Calculated properties

Crystal & Space group & System & Method & Remark & Result & observed \\
\hline
NbMoS4 & P2/m & at 1 GPa & LDA & - & volume per atom 16.7 Å³/atom & - \\
rutile SnO2 & P42/mnm & at 8 GPa & PBE+D3(BJ) & - & bulk elastic modulus 221 GPa & SnO2 (cassiterite (rutile structure), P42/mnm) at ambient pressure: bulk modulus = 212.3 GPa (298 K, adiabatic) \\
ScGe$_2$SbS$_5$ & - & two-dimensional crystal, isotropic in-plane strain of +2% & HSE06 & - & theoretical E$_{gap}$ 1.18 eV & - \\
Sn$_4$S$_3$Se$_5$ & Cm & ordered Cm structure with 46% unlike-atom pairs & r²SCAN+D3(BJ) & - & theoretical E$_{gap}$ 0.91 eV & - \\
Zn$_3$S$_2$Te & I-4m2 & - & PET-OMAD-S (machine-learned potential) & - & bulk elastic modulus 65 GPa & - \\
LiSi$_2$N$_3$ & Cmc2$_1$ & shear strain of +3.38% between the [100] and [001] directions & GLLB-SC & - & theoretical E$_{gap}$ 8.03 eV & unstrained LiSi2N3 (Cmc21): band gap = 6.4 eV (powder) \\
Ca$_3$O$_2$Se & P-3m1 & - & SevenNet-0 (machine-learned potential) & - & lowest zone-center optical phonon frequency (negative if imaginary) 103.5 cm^-1 & - \\
rhombohedral LaAlO$_3$ & - & - & TPSS & - & CBM effective mass 0.65 mₑ & - \\
Ag$_2$InSn & P-6m2 & -1.5% uniaxial deformation along [0001] & PBE & - & density of states within about 0.2 eV of the Fermi energy 0.403 states/eV per atom; E$_{strain}$ 0.945 meV atom⁻¹; stress along the uniaxial loading direction (positive for tension) -0.878 GPa & - \\
TiMo$_2$N$_3$ & P-3m1 & - & r2SCAN & - & volume per atom 9.8 Å³/atom & - \\
In3Sn & Cmmm & -0.75% biaxial strain in the (010) plane & PET-OMAD-S (machine-learned potential) & doubtful: it relaxed to a cell whose proportions differ from the given one's by over 8%; without LO-TO splitting & highest phonon wavenumber at q = 0 (without LO–TO splitting) 111 cm^-1 & - \\
InAlO3 & R32 & +2% biaxial strain in the (10-10) plane, other dimensions held & PBE & - & theoretical E$_{gap}$ 2.34 eV & - \\
MgZn5O6 & Cm & -1.5% biaxial strain in the (001) plane & PBE & - & CBM effective mass 0.19 mₑ & - \\
PdGeAs & F-43m & - & MACE-MPA-0 (machine-learned potential) & - & volume per atom 18.9 Å³/atom & - \\
arsenopyrite-type RuSbS & - & - & optB88-vdW & - & volume per atom 19.3 Å³/atom & - \\
Ru5Mo3 & R32 & - & PET-OMat-S (machine-learned potential) & without LO-TO splitting & highest phonon wavenumber at q = 0 (without LO–TO splitting) 261 cm^-1 & - \\
FeCrGe & P63/mmc & - & PBEsol & - & magnetic moment 1.34 Bohr magnetons per atom & - \\
In4SbAs2P & P-42m & -2% biaxial strain in the (110) plane & PBEsol & - & volume per atom 28.3 Å³/atom & - \\
I$_2$O$_5$ & P2$_1$/c & under biaxial strain of -1.5% in the (010) plane & SCAN & - & theoretical minimum direct band gap 3.104 eV & - \\
MgZnSi$_2$As$_4$ & I-4 & -3.6% uniaxial deformation along [110] & MACE-MPA-0 (machine-learned potential) & - & volume per atom 23.0 Å³/atom & - \\
CdPO$_3$ & R3 & +2.4% [0001] uniaxial strain, lateral dimensions fixed & PBEsol & doubtful & directionally averaged hole effective mass (harmonic mean) 5.519 mₑ & - \\
Sr$_2$MgWO$_6$ & P4/mbm & - & PBEsol & - & enthalpy of formation -2.69 eV atom⁻¹ & - \\
Co$_3$FeSi$_4$ & R3 & - & MACE-MPA-0 (machine-learned potential) & - & Hill-averaged shear modulus G$_H$ 135.7 GPa; Hill-averaged Young's modulus 342.2 GPa; elastic tensor component C$_{11}$ 418.8 GPa; elastic tensor component C$_{12}$ 149.0 GPa; elastic tensor component C$_{13}$ 147.7 GPa; elastic tensor component C$_{33}$ 419.1 GPa & - \\
SrSnTi2O6 & I-42m & - & PBE & doubtful & directionally averaged hole effective mass (harmonic mean) 0.828 mₑ & - \\
2H-WSe$_2$ & - & under biaxial strain of -3% in the (0001) plane & GFN1-xTB (tight binding) & - & CBM effective mass 0.42 mₑ & - \\
Hg3NF3 & Pm-3m & - & PBEsol & - & volume per atom 15.7 Å³/atom & - \\
TaSiC$_2$ & P3m1 & - & PET-OMat-S (machine-learned potential) & - & volume per atom 12.4 Å³/atom & - \\
La$_2$FeCoO$_6$ & P-1 & - & PBEsol & doubtful: the gap is so narrow that the bands may be inverted & directionally averaged hole effective mass (harmonic mean) 0.455 mₑ & - \\
Sr$_2$ZrRuO$_6$ & C2/m & +3% uniaxial deformation along [100] & RPBE & - & density of states within about 0.2 eV of the Fermi energy 0.283 states/eV per atom; spin polarisation in the vicinity of the Fermi level -99.52 %; maximum site-projected spin moment 1.414 Bohr magnetons & - \\
TiSiO$_4$ & Cmmm & - & SevenNet-0 (machine-learned potential) & - & Hill-averaged shear modulus G$_H$ 136.3 GPa; Hill-averaged Young's modulus 343.7 GPa & - \\
HfVS$_4$ & Pc & - & SCAN & doubtful: it includes the strain energy of another functional's geometry & enthalpy of formation -1.24 eV atom⁻¹ & - \\
Ca$_3$ZnO$_4$ & Pm-3m & - & PBEsol & - & Poisson's ratio (Voigt–Reuss–Hill average) 0.237; polycrystalline longitudinal sound velocity 7.529 km/s; shear sound speed (polycrystalline) 4.419 km/s; Debye temperature derived from elastic moduli 624.9 K & - \\